{"compound": "half-Heusler LaPdBi", "method": "rVV10", "incompressibility [GPa]": 69}
{"compound": "NdN", "space_group": "Fm-3m", "method": "RPBE", "volume per atom [Å³/atom]": 17.6, "observed": "volume 17.18 Å³/atom (diffraction)"}
{"compound": "B4C", "space_group": "Cm", "method": "rev-vdW-DF2", "longitudinal sound speed cl [km s⁻¹]": 14.1, "transverse sound velocity [km s⁻¹]": 8.84, "Debye temp. [K]": 1493, "observed": "B4C (R-3m): longitudinal speed of sound 14.08 km/s (ceramic, average over several tests, plate impact tests), transverse speed of sound 8.7 km/s (ceramic, hot-pressed, 99.5% dense); B4C (rhombohedral, R-3m): Debye temperature 1300 K"}
{"compound": "CsTa3O6(SeO3)2", "space_group": "P-3m1", "method": "optB88-vdW", "unit cell dimension a [Å]": 5.591, "lattice constant c [Å]": 10.454, "observed": "a = 5.515, c = 10.571 Å (293 K, diffraction)"}
{"compound": "filled skutterudite LaRu4P12", "method": "DFT-LDA", "orientation-averaged shear modulus G [GPa]": 109, "E (polycrystalline average) [GPa]": 273, "Poisson's ratio of a randomly oriented polycrystal": 0.255, "stiffness matrix element C11 [GPa]": 328, "stiffness matrix element C12 [GPa]": 115, "stiffness matrix element C13 [GPa]": 115}
{"compound": "SrGe2", "space_group": "P-3m1", "method": "revPBE+D3", "ΔHf [eV/atom]": -0.56}
{"compound": "rocksalt SrSe", "method": "OFR2", "unit cell dimension a [Å]": 6.205, "observed": "a = 6.24 Å (NaCl type)"}
{"compound": "cubic elpasolite Cs2KMnF6", "method": "r2SCANh", "net magnetization [μB/atom]": 0.40}